Calculated properties

formula; space group; system; expt.; method; volume per atom [Å^3/atom]
wurtzite indium bismuthide; -; -; InBi (P4/nmm): volume = 29.88 Å³/atom (diffraction); MACE-MPA-0 (machine-learned potential); 39
AlGa₃N₂P₂; Cmm2; +1.2% biaxial strain in the (001) plane; -; PBEsol+D3(BJ); 15